First-principles data

NbWO₅ (C2/c, No. 15) was studied in PET-OMat-S (machine-learned potential), where its cell volume per atom equals 13 A^3/atom.
Within BEEF-vdW, Sc₆SnGeN (F-43m, No. 216) is found to have a cell volume per atom of 19 A^3/atom.
Within PBEsol, Y₂Ni₂Te (P-6m2, No. 187) is found to have a cell volume per atom of 21 A^3/atom.
Within HSE06, Sc2TlInSe4 (P2/m) is found to have a cell volume per atom of 26 A^3/atom.
Ta₂VCo₃ (P6₃/mmc, No. 194) was studied in GAM, where its cell volume per atom equals 13 A^3/atom.
PtNi₃Si₄ (P2₁/m, No. 11) was studied in PBEsol, where its cell volume per atom equals 13 A^3/atom.
Mg3IrCu2 (P-3m1) was studied in r²SCAN, where its cell volume per atom equals 15 A^3/atom.
Li4CuNBr2 (Immm) was studied in r²SCAN, where its cell volume per atom equals 17 A^3/atom.
TiZr₂N (C2/m, No. 12) was studied in SevenNet-l3i5 (machine-learned potential), where its cell volume per atom equals 17 A^3/atom.
In the lab, KRuO4 (I41/a) shows a volume of 17.03 Å³/atom (diffraction). scheelite-type potassium perruthenate was studied in r²SCAN, where its cell volume per atom equals 17 A^3/atom.
Within PET-MAD-S 1.6 (machine-learned potential), Na₂AgCl₃ (I4/mmm, No. 139) is found to have a cell volume per atom of 22 A^3/atom.
K₂PdS₂ (Pbam, No. 55) was studied in PBEsol, where its cell volume per atom equals 24 A^3/atom.
Within HSE06, Cu2GeS3 (Cmc21) is found to have a cell volume per atom of 19 A^3/atom.
Within r²SCAN, Li₂TeF₆ (P-31m, No. 162) is found to have a cell volume per atom of 11 A^3/atom.
Within HSE06, antiperovskite Sr₃SnO is found to have a cell volume per atom of 28 A^3/atom.
Within PBEsol, Ni₅Ag₃ (Fmmm, No. 69) is found to have a cell volume per atom of 13 A^3/atom.